Simulation summary

At the PET-OMat-S (machine-learned potential) level, FeAsS [P21/c] (-4.5% biaxial strain in the (100) plane) shows a mean atomic volume of 13.5 Å3/atom. In experiments on unstrained FeAsS (P21/c), the volume is 14.62 Å³/atom (diffraction).

At the AM05 level, spinel cadmium thioindate shows a mean atomic volume of 23.0 Å3/atom. Experiment gives it a volume of 22.48 Å³/atom (diffraction).

At the r2SCAN level, pyrochlore Y₂Pt₂O₇ shows a mean atomic volume of 12.0 Å3/atom.

According to PET-OMat-S (machine-learned potential), tin(IV) oxide [#180] has a mean atomic volume of 23.1 Å3/atom. Experimentally, SnO2 (P42/mnm) has a volume of 11.92 Å³/atom (diffraction).

At the PBE level, ZrCd₂ [#227] shows a mean atomic volume of 21.6 Å3/atom.

At the PET-OMat-S (machine-learned potential) level, VWO₅ [#107] shows a mean atomic volume of 17.5 Å3/atom.

According to PBEsol, Zr₃GeO₈ [#121] (+1.6% biaxial strain in the (001) plane) has a mean atomic volume of 11.1 Å3/atom. When unstrained Zr3GeO8 (I-42m) is measured, the volume is 10.91 Å³/atom (diffraction).

According to LDA, ordered In₀.₇₅Ga₀.₂₅Se₀.₇₅S₀.₂₅ [#156] (at 8 GPa) has a mean atomic volume of 22.2 Å3/atom.

According to PBEsol, ordered GaAs₀.₅Sb₀.₅ [#156] has a mean atomic volume of 25.6 Å3/atom.

According to PBEsol, layered perovskite Sr2MoO4 [I4/mmm] (-1.6% biaxial strain in the (100) plane) has a mean atomic volume of 13.4 Å3/atom.

At the LDA level, MnBiS₃ [#12] shows a mean atomic volume of 20.4 Å3/atom.

According to PET-OMat-S (machine-learned potential), zinc-blende iron mononitride [#216] (-0.8% uniaxial strain along [110]) has a mean atomic volume of 9.4 Å3/atom. Experiment gives unstrained FeN (F-43m) a volume of 9.99 Å³/atom (diffraction).

According to PBE+D3(BJ), ordered Hf₀.₅Ti₀.₅Cl₃ [#149] (at 3 GPa) has a mean atomic volume of 21.3 Å3/atom.

At the PBE level, NiCuAl2 [P4/mmm] (+2% biaxial strain in the (001) plane) shows a mean atomic volume of 12.8 Å3/atom.

At the PET-MAD-S 1.6 (machine-learned potential) level, AgCuGa₂Se₄ [#82] (+1% biaxial strain in the (001) plane) shows a mean atomic volume of 23.5 Å3/atom.

According to r2SCAN, CaIrS₂O [#63] has a mean atomic volume of 16.3 Å3/atom.

At the rigid-ion Morse (force field) level, calcium magnesium disilicate diopside (-0.75% uniaxial strain along [010]) shows a mean atomic volume of 11.2 Å3/atom. Experiment gives unstrained CaMgSi2O6 (C2/c) a volume of 10.98 Å³/atom (diffraction).

According to PBE, AlB2-type NbB2 [P6/mmm] has a mean atomic volume of 9.3 Å3/atom.

According to PBE, HoCr6Al6 [Immm] has a mean atomic volume of 14.8 Å3/atom.

At the MACE-MPA-0 (machine-learned potential) level, Ba₃SrTa₂O₉ [#164] (-4.5% biaxial strain in the (0001) plane) shows a mean atomic volume of 15.4 Å3/atom. As measured, unstrained Ba3SrTa2O9 (P63/mmc) has a volume of 16.34 Å³/atom (diffraction).

According to PBEsol, NaH₂PO₃Te [#8] has a mean atomic volume of 15.0 Å3/atom.

According to r2SCAN+rVV10, ordered GeS₀.₂₅Te₀.₇₅ [#6] (+1.5% biaxial strain in the (010) plane) has a mean atomic volume of 26.6 Å3/atom.

According to PET-MAD-S 1.6+D3(BJ) (machine-learned potential), ordered CuIn₀.₅Ga₀.₅Te₂ [#82] has a mean atomic volume of 28.3 Å3/atom.

According to LDA, KF [Fm-3m] has a mean atomic volume of 17.1 Å3/atom. When it is measured, the volume is 19.11 Å³/atom (diffraction).